Calculated properties

beta-Si3N4 (P63/m), started as P63 by WC -> computed band gap E$_g$ 4.20 eV; vs expt.: Si3N4 (amorphous): band gap 5.0 eV (approximate value)
chromium niobate (CrNbO$_4$) (I$\bar{4}$m2), +1% biaxial strain in the (110) plane by r2SCAN -> lattice parameter a 3.899 Å, unit cell dimension c 9.560 Å, ρ 4.775 g/cm3, mean NN distance 1.983 Å, minimum distance from O to its nearest neighbors 1.978 Å, distance from oxygen to the furthest atom in its first coordination sphere 2.011 Å
AuAl (Cmmm) by AM05 -> computed band gap E$_g$ 0.00 eV; vs expt.: AuAl (phase not stated): band gap 0 eV (metallic, no gap)
HgPbO$_3$ (R32), -2% biaxial strain in the (0001) plane by PET-OMAD-S (machine-learned potential) -> strain-induced change in total energy 6.250 meV/atom, mean in-plane stress (negative in compression) -3.468 GPa
Sn4S7Se (R3m) by PET-MAD-S 1.6 (machine-learned potential) -> softest optical mode frequency at q = 0 (negative if unstable) 61.49 1/cm
cubic aluminum nitride (F$\bar{4}$3m) by HSE06@PBE -> computed band gap E$_g$ 4.59 eV; vs expt.: band gap 5.34 eV (zincblende)
ZrSiC2 (P63mc) by optB86b-vdW -> formation energy per atom -0.02 eV/atom
Li2O (Fm-3m), +3.6% biaxial strain in the (001) plane, other dimensions held by PBE -> static dielectric constant 8.9; vs expt.: unstrained Li2O (Fm-3m): static permittivity 6 (at 7-15 GHz, before irradiation, microwave cavity perturbation)
BN, sheet by GLLB-SC (remark: doubtful) -> electron effective mass m* 0.56 m₀
alpha-beryllium iodide by r2SCAN+D3(BJ) -> electron effective mass m* 0.88 m₀
NaLiNb$_2$O$_6$ (R3) by HSE06@PBE -> computed band gap E$_g$ 5.13 eV
Fe$_3$Co$_4$Ni (Amm2) by PW91 -> density of states within about 0.2 eV of the Fermi energy 1.000 states/eV per atom, degree of spin polarisation around E$_F$ -50.61 %, max. atomic spin moment m$_s$ 2.490 μ_B
alpha-aluminum oxide by optB88-vdW -> electron effective mass m* 0.37 m₀
cubic cesium lead trifluoride (Pm$\bar{3}$m) by PBE -> electron effective mass m* 0.42 m₀
magnesium hafnate (MgHfO$_3$) (R$\bar{3}$) by MACE-MPA-0 (machine-learned potential) -> formation energy per atom -3.33 eV/atom
CdMn$_3$Te$_4$ (R3m) by PBE -> volume 33.3 Å^3/atom
AlBNP (P$\bar{6}$m2), +1% biaxial strain in the (0001) plane by PBE+D3(BJ) -> relative change in the (0001) interplanar spacing -0.023 %
ordered Sn$_{0.5}$Si$_{0.5}$O$_2$ (Cmmm), +1.5% biaxial strain in the (010) plane, other dimensions held by PBE -> electron effective mass m* 0.23 m₀
CoNi$_3$Si$_8$ (Pm$\bar{3}$m), +4.5% shear strain between [001] and [110] by PBE (remark: doubtful) -> density of states within about 0.4 eV of the Fermi energy 0.200 states/eV per atom
ordered Ga$_{0.5}$Al$_{0.5}$P (P3m1), P3m1 order with 25% unlike pairs by PET-OMat-S (machine-learned potential) -> volume 20.9 Å^3/atom
ordered Ge$_{0.5}$Si$_{0.5}$O$_2$ (Cmmm), -2.4% uniaxial strain along [001] by rigid-ion Morse (force field) -> strain-induced change in total energy 7.261 meV/atom, stress along the uniaxial loading direction (positive for tension) -11.19 GPa
tetragonal PTO, +1.5% uniaxial strain along [110] by PBE -> volume 14.0 Å^3/atom; vs expt.: unstrained PbTiO3 (P4mm): volume 12.63 Å³/atom (diffraction)
ordered Hf$_{0.75}$Zr$_{0.25}$O$_2$ (Amm2), -0.8% biaxial strain in the (001) plane by MACE-MPA-0+D3(BJ) (machine-learned potential) -> volume 11.0 Å^3/atom
LiBiO3 (R-3c) by PBEsol+D3 (remark: doubtful: it includes the strain energy of another functional's geometry) -> formation energy per atom -1.33 eV/atom
Sr$_2$TiRuO$_6$ (P4/mmm), +3.6% biaxial strain in the (100) plane by PBEsol -> computed band gap E$_g$ 0.00 eV
In$_6$Se$_5$S, 2D slab, -2% uniaxial strain along a shortest lattice vector by r2SCAN+D3(BJ) -> E$_{vac}$ − E$_{VBM}$ 6.35 eV
CuGaBr4 (P2/m) by PBE+D3(BJ) (remark: doubtful: the gap is so narrow that the bands may be inverted) -> hole effective mass (harmonic mean over directions) 1.919 m₀
K2CaC2O6 (R-3m), -1% biaxial strain in the (0001) plane by PBE -> electron effective mass m* 0.71 m₀
Mg3CoSi2O8 (Pmc21) by SevenNet-l3i5 (machine-learned potential) -> volume 10.7 Å^3/atom
ordered Ga$_{1.5}$Al$_{0.5}$O$_3$ (Cm), +0.75% uniaxial strain along [001] by HSE06@PBE -> computed band gap E$_g$ 4.15 eV; vs expt.: Ga1.5Al0.5O3 (alloy, monoclinic beta, C2/m): band gap 5.15 eV (film, XPS energy loss onset)
SnAlGe$_2$ (Pmm2) by r2SCAN (remark: doubtful: it includes the strain energy of another functional's geometry) -> formation energy per atom 0.31 eV/atom
ordered W$_{0.5}$Mo$_{0.5}$Se$_2$ (Pmma), -0.5% biaxial strain in the (001) plane by PBE+D3(BJ) -> computed band gap E$_g$ 0.75 eV; vs expt.: W0.5Mo0.5Se2 (monolayer, P63/mmc): optical gap 1.65 eV (monolayer, 12 K, photoluminescence)